{"formula": "CuTiO3", "sg": "Pnma", "xc": "PBEsol", "energy of formation [eV/atom]": -2.0}
{"formula": "Zr2Mo2C3", "sg": "R-3m", "xc": "PBEsol", "energy of formation [eV/atom]": -0.3}
{"formula": "K2TlPO4", "sg": "Imm2", "xc": "G0W0+BSE", "binding energy of the lowest direct exciton [eV]": 0.951, "energy of the lowest bright exciton [eV]": 4.888, "onset of strong absorption (10 per μm) [eV]": 4.759, "reflectance at 589 nm [%]": 8.893, "refractive index at 589 nm": 1.850}
{"formula": "cubic LaRbCs2F6", "sg": "No. 225", "xc": "r2SCAN", "energy of formation [eV/atom]": -3.5}
{"formula": "monoclinic ScZn2AgSe4", "sg": "No. 6", "xc": "PBEsol", "remark": "doubtful", "hole mass (harmonic mean over directions) [m_e]": 0.484}
{"formula": "rhombohedral SbNiF6", "sg": "No. 148", "xc": "PBEsol+DMFT", "largest lasting moment of a d shell in the paramagnet [μB]": 1.888, "largest instantaneous moment of a d shell [μB]": 1.925}
{"formula": "MnFe5Ni2", "sg": "Pmmm", "xc": "PBEsol", "net moment [μB/atom]": 2.1}
{"formula": "rhombohedral CrTa2HfC3", "sg": "No. 160", "xc": "PBEsol+DMFT", "largest lasting moment of a d shell in the paramagnet [μB]": 0.827, "largest instantaneous moment of a d shell [μB]": 2.130, "mass enhancement of the quasiparticles": 1.391}
{"formula": "tetragonal Nb2SrLi2O7", "sg": "No. 139", "case": "+0.5% (001) biaxial strain", "xc": "HSE06", "volume [Å³/atom]": 12, "observed": "unstrained Nb2SrLi2O7 (I4/mmm): volume = 11.76 Å³/atom (diffraction)"}
{"formula": "tetragonal LaBaN", "sg": "No. 129", "xc": "MACE-MPA-0 (machine-learned potential)", "lowest optical phonon at the zone centre (negative if imaginary) [cm⁻¹]": 29.16}
{"formula": "Nb5Mo4Co", "sg": "P4/mmm", "xc": "PBEsol", "volume [Å³/atom]": 16}
{"formula": "tetragonal Ir2Ti2Y", "sg": "No. 139", "xc": "HSE12", "volume [Å³/atom]": 19}
{"formula": "Li2BaPH", "sg": "Cmcm", "xc": "PBEsol", "mean electron mass [m_e]": 0.40}
{"formula": "monoclinic CuFeSr2O4", "sg": "No. 12", "case": "at 1.5 gigapascals", "xc": "HSE06", "lattice constant a [Å]": 15.42, "lattice constant b [Å]": 3.586, "lattice constant c [Å]": 8.612, "density [g/cm³]": 5.003, "mean distance to the nearest neighbour [Å]": 1.967, "shortest distance from O to its first shell of neighbours [Å]": 1.788}
{"formula": "cubic ReNaF6", "sg": "No. 225", "xc": "r2SCAN", "remark": "doubtful: the average over energy may be far from the value at the Fermi level itself, and can even change the other way", "density of states within about 0.2 eV of the Fermi level [states/eV per atom]": 0.954}
{"formula": "rhombohedral In5P2As2Sb", "sg": "No. 160", "xc": "PET-OMAD-S (machine-learned potential)", "remark": "without LO-TO splitting", "top optical phonon [cm-1]": 309}
{"formula": "trigonal CeAg2N2", "sg": "No. 164", "case": "+1.2% (0001) biaxial strain", "xc": "MACE-MPA-0 (machine-learned potential)", "energy relative to the unstrained cell [meV/atom]": 2.426, "mean in-plane stress, positive in tension [GPa]": 2.000}
{"formula": "tetragonal Ga8CuFeRh6", "sg": "No. 139", "xc": "MACE-MPA-0 (machine-learned potential)", "bulk modulus [GPa]": 160}
{"formula": "tetragonal SnAlTa4", "sg": "No. 97", "xc": "PET-OMAD-S (machine-learned potential)", "elastic constant C44 [GPa]": 85.45, "Poisson's ratio (Hill average)": 0.324, "longitudinal speed of sound in a polycrystal [km/s]": 4.434, "transverse speed of sound in a polycrystal [km/s]": 2.264, "elastic Debye temperature [K]": 288.3}
{"formula": "monoclinic Pt4Pd5", "sg": "No. 12", "xc": "PET-OMAD-S (machine-learned potential)", "volume [Å³/atom]": 15}
{"formula": "triclinic RbKSe2O8F2", "sg": "No. 1", "case": "-3% (010) biaxial strain", "xc": "HSEsol", "computed smallest direct gap [eV]": 5.212}
{"formula": "In2AlGaS4", "sg": "C2", "case": "at 4 GPa", "xc": "PBEsol", "longest distance from Al to its first shell of neighbours [Å]": 2.264, "change in volume [%]": -12.86}
{"formula": "MgCd", "sg": "Pmma", "xc": "MACE-MPA-0 (machine-learned potential)", "shear modulus (Hill average) [GPa]": 16.27, "Young's modulus (Hill average) [GPa]": 42.79, "Poisson's ratio (Hill average)": 0.315, "longitudinal speed of sound in a polycrystal [km/s]": 3.378, "transverse speed of sound in a polycrystal [km/s]": 1.756, "elastic Debye temperature [K]": 210.4}
{"formula": "rhombohedral CdLaPTe", "sg": "No. 166", "xc": "vdW-DF", "hole mass (harmonic mean over directions) [m_e]": 0.931}
{"formula": "Cd3HgTe4", "sg": "Fmm2", "case": "+0.75% uniaxial strain along [110]", "xc": "Stillinger-Weber (force field)", "volume [Å³/atom]": 34}
{"formula": "rhombohedral AlCr2LuO6", "sg": "No. 146", "xc": "HSEsol", "remark": "doubtful", "hole mass (harmonic mean over directions) [m_e]": 4.868}
{"formula": "AlB2-type VB2", "sg": "P6/mmm", "case": "-1.6% biaxial strain in the (0001) plane", "xc": "r2SCAN", "lowest optical phonon at the zone centre (negative if imaginary) [cm⁻¹]": 493.2}
{"formula": "orthorhombic PdTiSi", "sg": "No. 62", "xc": "HSEsol", "volume [Å³/atom]": 14}
{"formula": "monoclinic MoW2S4Te2", "sg": "No. 8", "case": "-2% axial strain in the [010] direction", "xc": "rev-vdW-DF2", "mean electron mass [m_e]": 0.60}
{"formula": "Mg2PbZnTe4", "sg": "Pm", "case": "+1.5% uniaxial strain along [100]", "xc": "GW (G0W0 from PBEsol)", "onset of strong absorption (10 per μm) [eV]": 2.546, "reflectance at 589 nm [%]": 26.97, "refractive index at 589 nm": 3.161, "extinction coefficient at 589 nm": 0.010, "refractive index at 193 nm": 1.706, "extinction coefficient at 193 nm": 2.149}
{"formula": "tetragonal Al5Co4Mn", "sg": "No. 123", "case": "-0.75% axial strain in the [100] direction", "xc": "PBEsol", "net moment [μB/atom]": 0.2}
{"formula": "orthorhombic Ca2Sr2SiGe", "sg": "No. 74", "case": "-1.5% (001) biaxial strain", "xc": "MVS", "hole mass (harmonic mean over directions) [m_e]": 0.439}